Calculations on 1T-PtSe2 (P-3m1) (-1% strain applied along the [0001] axis) with PBE+D3(BJ) yield a lowest zone-center optical phonon frequency (negative if imaginary) of 160.0 cm^-1. With MACE-MPA-0 (machine-learned potential), we obtain for Mo9PtNiCu (P4mm) a compression modulus of 250 GPa. Calculations on Al3BAs4 (P-43m) with SevenNet-l3i5 (machine-learned potential) yield a ΔHf of -0.27 eV atom⁻¹. Calculations on HfNi2Si2 (I4/mmm) ((001) plane strained biaxially by +1.6%) with DFT (r2SCAN) yield a volume per atom of 13.5 A^3/atom. With DFT-PBE, we obtain for CuAu-ordered InGaSb2 (shear strain of +1.8% between the [110] and [001] directions) a strain energy per atom of 0.962 meV per atom and a shear stress component of 0.521 GPa. With DFT-PBEsol, we obtain for ZrSi2O6 (C222) (fixed GeSi2O6 cell) an average electron effective mass of 0.75 m_0. With PBE+D3(BJ), we obtain for TaNbS2Te2 (P-6m2) a volume per atom of 21.0 A^3/atom. Calculations on cubic CsPbBr3 (Pm-3m) ((111) plane strained biaxially by -2%) with AM05 yield a volume per atom of 41.4 A^3/atom. Experimentally, unstrained CsPbBr3 (Pm-3m) has a volume of 40.45 Å³/atom (diffraction). Calculations on zinc blende SnGe ((001) plane strained biaxially by -1.5%) with PET-OMAD-S (machine-learned potential) yield a lowest zone-center optical phonon frequency (negative if imaginary) of 229.7 cm^-1. With rev-vdW-DF2, we obtain for CdSnI4 (C2/m) a mean I-site bond distance (CN = 3) of 3.108 Å. With r2SCAN+rVV10, we obtain for NiPS3 (C2/m) ((001) plane strained biaxially by -0.75%) a largest on-site spin moment of 1.403 μ_B. As measured, unstrained NiPS3 (monoclinic layered honeycomb, C2/m) has an ordered moment of 1.05 μB (for Ni, quoted from earlier experiment). With SevenNet-l3i5+D3(BJ) (machine-learned potential), we obtain for HfZr4O10 (I4/mmm) (under biaxial strain of -2.25% in the (001) plane, other dimensions fixed) a strain energy per atom of 19.59 meV per atom and an average in-plane stress (σxx + σyy)/2 (tensile > 0) of -12.53 GPa. Calculations on LaPb3 (Pm-3m) (on the lattice of LaIn3) with DFT (LDA) yield a DOS within ~0.2 eV of EF of 0.607 states/eV per atom. Calculations on V2MnCoP2 (R3m) with DFT-PBE yield an elastic stiffness constant C44 of 95.42 GPa. Calculations on La5Pb3 (P63/mcm) ((0001) plane strained biaxially by +1.2%) with DFT (r2SCAN) yield a volume per atom of 36.0 A^3/atom. Calculations on Na3LiI4 (P-43m) with PW91 yield an average electron effective mass of 0.35 m_0. Calculations on SnGeO4 (Cmmm) (+1% uniaxial strain along [100]) with rigid-ion Morse (force field) (remark: without LO-TO splitting) yield an ω_max(Γ) of 909 cm^-1. Calculations on CdTe (under biaxial strain of +2% in the (111) plane, other dimensions fixed) with CHGNet 0.3.0+D3(BJ) (machine-learned potential) yield a strain energy per atom of 5.894 meV per atom and an average in-plane stress (σxx + σyy)/2 (tensile > 0) of 1.373 GPa. With TPSS, we obtain for a 2D sheet of TiO2 a ΔHf of -2.96 eV atom⁻¹. Calculations on a 2D sheet of HfNbSe4 (in-plane uniaxial ε = +1%, ⊥ shortest lattice translation) with WC yield a theoretical bandgap energy of 0.00 eV. With DFT (r2SCAN), we obtain for BaCaTi2O6 (P4/mmm) a density ρ of 5.055 g/cm³, an average nearest-neighbor distance of 2.107 Å, a unit cell dimension a of 3.931 Å, a lattice parameter c of 7.848 Å and a mean Ti-site bond distance (CN = 6) of 1.965 Å. Calculations on AuLi4 (R-3m) with PET-OMAD-S (machine-learned potential) yield a volume per atom of 17.5 A^3/atom. Calculations on SnGe3Se4 (Pm) (-2% strain applied along the [100] axis) with DFT (r2SCAN) (remark: doubtful) yield an orientationally averaged effective hole mass (harmonic average) of 0.373 m_0. With WC, we obtain for Rb2Cu3S4 (Fmmm) a volume per atom of 23.2 A^3/atom.